Measurements on unstrained ScCuO2 (3-layer polytype, R-3m) find an optical gap of 3.88 eV (powder, UV-vis absorption spectra). Calculations on 2H-ScCuO$_2$ (+3% shear strain between [11-20] and [1-100]) with HSE06 yield a theoretical minimum vertical band gap of 3.792 eV, an E$_{strained}$ − E$_{unstrained}$ of 2.805 meV per atom and a shear stress σ$_s$ of 2.326 GPa.
Calculations on SrPdCl$_6$ in R$\bar{3}$, rhombohedral with r2SCAN yield an elastic stiffness coefficient c$_{33}$ of 45.83 GPa, an elastic stiffness coefficient c$_{44}$ of 14.33 GPa, a polycrystalline shear wave velocity of 1.757 km s⁻¹ and a Debye temperature from elastic constants of 198.2 K.
Calculations on Cd5HgO6 in C2/m (+1.6% biaxial strain in the (001) plane) with SevenNet-0 (machine-learned potential) yield an E$_{strained}$ − E$_{unstrained}$ of 3.871 meV per atom and a direction-averaged in-plane stress σ$_{ip}$ (positive for tension) of 2.768 GPa.
Calculations on Li$_5$Co$_2$S$_4$Br in Imm2, orthorhombic with PBEsol yield a net magnetization of 0.00 μ_B/atom.